Calculated properties

With PET-MAD-S 1.6 (machine-learned potential), we obtain for Nb2Pt2Ag5Pd3 (Cm) a volume of 16 Å^3/atom. Calculations on RbKCaH4 (I4mm) with HSE06 yield a volume of 21 Å^3/atom. With r2SCAN, we obtain for LaRuSn (C2/m) a volume of 24 Å^3/atom. Calculations on Ga2Ti2O7 (P21/c) with r2SCAN+D3(BJ)-ATM yield a volume of 12 Å^3/atom. With PBEsol, we obtain for PtPd8Zn2 (C2/m) a volume of 14 Å^3/atom. Calculations on SnZn2HgS4 (P-42m) with LDA yield a volume of 23 Å^3/atom. Calculations on TaMoN (P4/nmm) with PBEsol yield a volume of 12 Å^3/atom. Experimentally, it has a volume of 12.34 Å³/atom (diffraction). Calculations on ScNbO4 (C2/m) with HSE06 yield a volume of 14 Å^3/atom. With r2SCAN, we obtain for BaNiF6 (R-3m) a volume of 13 Å^3/atom. Calculations on Lu5ScRu4Al2 (I4/mmm) with r2SCAN yield a volume of 19 Å^3/atom. Calculations on Hg3PbTe4 (Pm-3m) with PBEsol yield a volume of 29 Å^3/atom. Calculations on Sr2Sb2O7 (Cmc21) with PBEsol yield a volume of 14 Å^3/atom. With HSEsol, we obtain for perovskite RbCaH3 a volume of 18 Å^3/atom. In experiments on RbCaH3 (Pm-3m), the volume is 18.80 Å³/atom (diffraction). With r2SCAN, we obtain for BaCaTi2O6 (Pmm2) a volume of 12 Å^3/atom. With PET-MAD-S 1.6 (machine-learned potential), we obtain for PtPd4Bi (C2/m) a volume of 17 Å^3/atom. Calculations on Y2Pd2In (P4/mbm) with r2SCAN+SOC yield a volume of 22 Å^3/atom.